Compound; Space group; experimental value; Theory; Result
Ba4RhSe; C2/m; -; r2SCAN+rVV10; "saturation magnetization 0.038 T; spin polarization of the density of states at the Fermi level 0.0 %"
W4O10(PO4); P212121; -; r2SCAN+U; "saturation magnetization 0.043 T; spin polarization of the density of states at the Fermi level 15 %"
Li15Nb16O48; R3; -; r²SCAN; "saturation magnetization 0.014 T; spin polarization of the density of states at the Fermi level -79 %"
RbMg4Mn6O15; Im-3m; -; r²SCAN; "saturation magnetization 0.87 T; spin polarization of the density of states at the Fermi level 100 %"
C6H24Ba2N2NiO24; P-1; -; r2SCAN+U+rVV10; saturation magnetization 0.042 T
CuMnCl4; P2/m; -; r2SCAN+U+rVV10; "saturation magnetization 0.36 T; spin polarization of the density of states at the Fermi level 100 %"
V2Te2O7F2; P-1; -; r2SCAN+U+rVV10; saturation magnetization 0.14 T
MnAu4; I4/m; saturation moment per atom 0.83 μB (Ni4Mo type, extrapolated to 0 K); r²SCAN; "saturation magnetization 0.60 T; spin polarization of the density of states at the Fermi level -5 %"
In2NpBr4F2; C2/m; -; r2SCAN+rVV10; saturation magnetization 0.14 T
Mn3FeO8; R-3m; -; r2SCAN+U+rVV10; saturation magnetization 1.03 T
CrV2Te6; C2/m; -; r2SCAN+rVV10; "saturation magnetization 0.26 T; spin polarization of the density of states at the Fermi level 46 %"
Ba12V4O19; C2/m; -; r²SCAN; "saturation magnetization 0.074 T; spin polarization of the density of states at the Fermi level 100 %"
Ni3Sn(PO4)4; Pm; -; r2SCAN+U; "saturation magnetization 0.18 T; spin polarization of the density of states at the Fermi level 100 %"
Ca2MnGaO5; Ima2; -; r2SCAN+U; "saturation magnetization 0.42 T; spin polarization of the density of states at the Fermi level 100 %"
La6C2N; C2/m; -; r2SCAN+rVV10; "saturation magnetization 0.034 T; spin polarization of the density of states at the Fermi level 2 %"
perovskite YTiO3; Pnma; net moment 0.168 μB/atom (in a field of 7 T along the easy axis, at 5 K, by SQUID magnetometry, on a single crystal); r²SCAN; saturation magnetization 0.20 T
SnVI4; C2/m; -; r2SCAN+U+rVV10; saturation magnetization 0.16 T
Cr2Se2IBr; Pmm2; -; r2SCAN+rVV10; saturation magnetization 0.46 T
LiCe2Br6; C2/m; -; r2SCAN+rVV10; saturation magnetization 0.13 T
3R-NbSe2; -; -; r2SCAN+rVV10; "saturation magnetization 0.15 T; spin polarization of the density of states at the Fermi level -70 %"
Ti3SBr7; P3m1; -; r2SCAN+U+rVV10; saturation magnetization 0.12 T
Cr2P5O16; P2/c; -; r²SCAN; saturation magnetization 0.19 T
Fe2PdBr6Cl2; P-3; -; r2SCAN+U+rVV10; saturation magnetization 0.28 T
TlNiO3; Pnma; -; r²SCAN; "saturation magnetization 0.22 T; spin polarization of the density of states at the Fermi level 100 %"